formula, space group, functional, result, expt.
BaMn2P2, I4/mmm, optB88-vdW, lattice parameter a 3.941 Å; c lattice constant 12.818 Å, "a = 4.037, c = 13.061 Å"
iron pyrite (FeS2), -, vdW-DF-cx, speed of sound for longitudinal waves 8.46 km s⁻¹; S-wave velocity V_S 5.33 km s⁻¹; Θ_D 742 K, "longitudinal speed of sound = 8000 m/s, or 8 km/s (pyrite, average P-wave velocity of mineral), transverse speed of sound = 5.45 km/s (pyrite), Debye temperature = 630 K (calorimetric, Debye fit near T/theta = 0.3)"